Calculated properties

DFT-r2SCAN predicts that GaN (ε_biax = +1.5% in the (0001) plane) has a volume of 11.9 Å³/atom. When unstrained GaN (P63mc) is measured, the volume is 11.52 Å³/atom (diffraction).

PET-OMat-S (machine-learned potential) gives KTcO4 (I41/a, No. 88) (pressure: 3 GPa) a volume of 16.2 Å³/atom. When KTcO4 (I41/a) at ambient pressure is measured, the volume is 16.99 Å³/atom (diffraction).

DFT-r2SCAN gives CaCN2 (R-3m, No. 166) (ε_biax = +0.5% in the (0001) plane) a volume of 14.6 Å³/atom. When unstrained CaCN2 (R-3m) is measured, the volume is 14.54 Å³/atom (diffraction).

SevenNet-0 (machine-learned potential) gives ScFe3Mn3Sn6 (P6mm, No. 183) (ε_biax = +0.75% in the (0001) plane) a volume of 17.7 Å³/atom.

DFT-r2SCAN predicts that Ag2InSn (Cmmm, No. 65) (ε_biax = +1% in the (010) plane) has a volume of 21.3 Å³/atom.

DFT-PBEsol gives eldfellite (NaFeS2O8) a volume of 12.5 Å³/atom.

PBE+D3(BJ) gives ordered HfBr1.5Cl1.5 (Cm, No. 8) (ε_biax = +2% in the (001) plane) a volume of 27.0 Å³/atom.

PET-MAD-S 1.6 (machine-learned potential) gives ordered In0.6Ga0.4N (C2/m, No. 12) a volume of 11.4 Å³/atom.

GFN1-xTB (tight binding) gives 14H-SiC a volume of 11.3 Å³/atom. In experiments on it, the volume is 10.35 Å³/atom (diffraction).

DFT-PBEsol predicts that Ga3As2Sb (I-4m2) has a volume of 24.6 Å³/atom.

PW91 gives rocksalt AgBr a volume of 24.7 Å³/atom. When it is measured, the volume is 24.07 Å³/atom (diffraction).

SevenNet-l3i5 (machine-learned potential) gives Y3Sc2InN6 (Cm, No. 8) a volume of 13.5 Å³/atom.